Simulation summary

[PBE] LaCuOSe in P4/nmm: lattice parameter along the a axis = 4.077 angstrom, lattice parameter c = 8.842 angstrom, ρ = 6.722 g/cm3, average nearest-neighbor distance = 2.456 angstrom, separation of the closest pair of atoms = 2.385 angstrom; vs observed: a = 4.067, c = 8.801 Å
[PBEsol] monoclinic ZrO2: computed band gap = 3.57 eV; vs observed: band gap 5.5 eV
[HSE06@PBE] Ta2O5 in Cmmm, N substituting for O (site 1 of 3), 1 in 20: computed HOMO-LUMO gap = 2.141 eV, net spin magnetisation per cell = 1 Bohr magnetons, largest atomic spin magnetic moment = 0.263 Bohr magnetons
[r2SCAN+D4] BiSb3Se3Te3, neutral missing selenium atom (next to 1 Bi and 5 Sb) in a sheet, cell size N_atoms = 20 (remark: doubtful): CBM depth below vacuum = 4.07 eV
[PET-OMAD-S+D3(BJ) (machine-learned potential)] ZnCdSeS in I2_12_12_1, No. 24, substitutional arsenic impurity at the sulfur site, 1 of 8 replaced: energy of substitution = 2.29 eV
[LDA] PtSnS4, two-dimensional crystal: reciprocal of the direction-averaged inverse hole effective mass = 0.440 m_e
[r²SCAN] WSiGe (010) surface in Cmmm, No. 65, 15.9 Å thick film (remark: doubtful: it includes the strain energy of another functional's geometry): surface energy σ = 1.90 J/m^2
[PBEsol] HfGe2Si3N8 in Pm, No. 6: ρ = 5.111 g/cm3, average nearest-neighbor distance = 1.778 angstrom, lattice parameter along the a axis = 7.915 angstrom, unit-cell edge length b = 3.047 angstrom, lattice parameter c = 7.922 angstrom, β angle of the conventional unit cell = 117.8 °
[PBE] V2ZrO6H2, neutral missing hydrogen atom in a sheet, cell size N_atoms = 33 (remark: doubtful): CBM depth below vacuum = 4.75 eV
[PET-MAD-S 1.6 (machine-learned potential)] PtPdTe2Se2 in P3m1, No. 156, neutral missing tellurium atom (next to 3 Pd), 24-atom host supercell, chemical potentials taken from the elemental phases: E_f = 1.15 eV
[PBE] Si2P2O in Cmc21, neutral Cu interstitial, 30-atom cell: largest host-atom relaxation distance = 0.227 angstrom
[r²SCAN] BiAgBa in P6_3/mmc, No. 194, neutral missing silver atom, 24-atom host supercell, chemical potentials taken from the elemental phases: E_f = 0.41 eV
[MACE-MPA-0 (machine-learned potential)] Ti2NCl in P-3m1, No. 164 (remark: doubtful: it relaxed to a cell whose proportions differ from the given one's by over 8%): shear modulus (VRH average) = 61.04 GPa, Young's modulus (Voigt–Reuss–Hill average) = 154.0 GPa, second-order elastic constant C11 = 237.1 GPa, second-order elastic constant C12 = 53.07 GPa, second-order elastic constant C13 = 46.56 GPa, second-order elastic constant C33 = 205.8 GPa
[r2SCAN+D4] BiBa2SbO4Cl2 in Amm2, No. 38, neutral missing oxygen atom, 30-atom host supercell, chemical potentials taken from the elemental phases: E_f = 4.14 eV
[PBE] TiPtSi2 in Pmc21, (010) surface, 13.3 Å film: surface energy σ = 1.46 J/m^2
[PET-MAD-S 1.6 (machine-learned potential)] SnSi3Ge4 in Amm2, Sb substituting for Sn, under -2% of biaxial strain in the (001) plane, 1 in 4: energy of substitution = 0.31 eV
[HSE06@PBE] ordered Hf0.25Zr0.75S2 in P-3m1, No. 164, two-dimensional crystal, 1 ML: computed minimum direct band gap = 2.079 eV
[AM05] B1 ZrN: electronic DOS in a window of about ±0.2 eV centered on the Fermi energy = 0.322 states/eV per atom, ⟨vF⟩ = 10.54 10⁵ m/s
[PBEsol+D3(BJ)] SnCdS2 in R3m, No. 160, two-dimensional crystal, 1 ML: computed band gap = 0.91 eV
[LDA] ZnLi2Ge (110) surface in F-43m, No. 216, 4.3 Å thick film (remark: doubtful): electronic DOS in a window of about ±0.2 eV centered on the Fermi energy = 0.106 states/eV per atom
[GFN1-xTB (tight binding)] diamond-cubic Ge: V/N = 24.4 Å^3/atom; vs observed: volume 22.64 Å³/atom (298 K, diffraction)
[HSE06@PBE] ZrOSe (100) surface in P4/nmm, No. 129, 7.3 Å thick film: VBM depth below vacuum = 5.55 eV
[PBEsol] SnSi5C6 in Cm, No. 8, substitutional boron impurity at the carbon site (site 5 of 6), dopant: B, 5.56%: lattice parameter along the a axis = 11.83 angstrom, unit-cell edge length b = 3.155 angstrom, lattice parameter c = 7.558 angstrom, doped-site bond distance d_avg, averaged over the 4 nearest neighbours = 2.007 angstrom, atomic volume change ΔΩ/Ω0 = 1.008 %
[PET-OMat-S (machine-learned potential)] Ni2BaAs2 (010) surface in C2/m, No. 12, 8.4 Å thick film: surface energy σ = 0.54 J/m^2